First-principles data

Li₂CdTiTe₄ in I4̄2m, neutral Cd-site vacancy; r2SCAN+rVV10; change in net magnetic moment per vacancy 1.7 μ_B
Ti₂Ir (101) surface in I4/mmm; r²SCAN; work function Φ 3.27 eV
ScNbFeAl₃ (112̄0) surface in R3̄m; r²SCAN; surface energy σ 1.91 J m-2
NaMgScGe2Se6 in P312; r2SCAN+rVV10; bulk elastic modulus 30 GPa
Mg₂Sn₃O₈ in P6₃mc; derived from HSE06, and from the study of doping limits (r2SCAN, against HSE06's band edges); energy difference between the n-type and p-type doping limits 2.16 eV
LiPaO3 in R-3; r2SCAN+rVV10; ΔH_f -3.22 eV atom⁻¹
3C-SiC; r²SCAN; ΔH_f -0.30 eV atom⁻¹ [measured: formation enthalpy = -65.3 kJ/mol (cubic, beta, 298.15 K)]
β′-As₂Te₃; the study of doping limits (r2SCAN+rVV10, against HSE06's band edges); n-type doping limit below the CBM 0.28 eV; p-type pinning energy relative to the VBM -0.08 eV; min(n-type doping limit below CBM, p-type doping limit above VBM) -0.08 eV
NaPaO3 in R3c; r2SCAN+rVV10; volume per atom 14.6 Å³/atom
La₃YSi₄O₁₃ (100) surface in P1̄; r²SCAN; surface energy σ 0.78 J m-2
Ca₁₅Ti₁₅Ru₂O₄₈ in P1; r²SCAN; shear elastic modulus 99 GPa; Young's modulus of elasticity 251 GPa
Zn₂TiO₄ in R3̄; HSEsol; volume per atom 13.5 Å³/atom [measured: Zn2TiO4 (P4322): volume = 10.81 Å³/atom (diffraction)]